{"formula": "orthorhombic YbRhCu", "sg": "Imma", "xc": "r²SCAN", "mean atomic volume [A^3/atom]": 16.6}
{"formula": "cubic Sc3SnO", "sg": "Pm-3m", "xc": "r²SCAN", "mean atomic volume [A^3/atom]": 17.4}
{"formula": "Ta3SiN", "sg": "Cmcm", "xc": "r²SCAN", "mean atomic volume [A^3/atom]": 13.9}
{"formula": "monoclinic C2H8CuMoN2O4", "sg": "P2_1/c", "xc": "r²SCAN+rVV10", "mean atomic volume [A^3/atom]": 9.1, "measured": "volume 9.54 Å³/atom (303 K, diffraction)"}
{"formula": "SrNiZr2N4", "sg": "Cmcm", "xc": "r²SCAN", "mean atomic volume [A^3/atom]": 13.0}
{"formula": "Ra2ThS6", "sg": "P42/nmc", "xc": "r²SCAN+rVV10", "mean atomic volume [A^3/atom]": 28.0}
{"formula": "orthorhombic K4ZnBi2", "sg": "C222_1", "xc": "r²SCAN+rVV10", "mean atomic volume [A^3/atom]": 39.8, "measured": "volume 40.82 Å³/atom (293 K, diffraction)"}
{"formula": "orthorhombic Ca2Ni5Sb3", "sg": "Cmc2_1", "xc": "r²SCAN", "mean atomic volume [A^3/atom]": 17.9}
{"formula": "hexagonal Y3IrIn3Si2", "sg": "P-62m", "xc": "r²SCAN", "mean atomic volume [A^3/atom]": 21.6}
{"formula": "orthorhombic NbV2Pt", "sg": "Ama2", "xc": "r²SCAN", "mean atomic volume [A^3/atom]": 15.1}
{"formula": "triclinic Ag7NbS6", "sg": "P1", "xc": "r²SCAN", "mean atomic volume [A^3/atom]": 21.2, "measured": "Ag7NbS6 (Pc): volume 20.50 Å³/atom (diffraction)"}
{"formula": "tetragonal La2Rh2Bi", "sg": "P4/mbm", "xc": "r²SCAN", "mean atomic volume [A^3/atom]": 23.9}
{"formula": "monoclinic Ag2TeO4", "sg": "C2/c", "xc": "r²SCAN", "mean atomic volume [A^3/atom]": 13.7}
{"formula": "CaMg2Rh", "sg": "Cmcm", "xc": "r²SCAN", "mean atomic volume [A^3/atom]": 22.2}
{"formula": "orthorhombic Sc4GeBr6", "sg": "Pbam", "xc": "r²SCAN+rVV10", "mean atomic volume [A^3/atom]": 28.6}
{"formula": "tetragonal Nb5Al2Sb", "sg": "I4/mcm", "xc": "r²SCAN", "mean atomic volume [A^3/atom]": 17.9}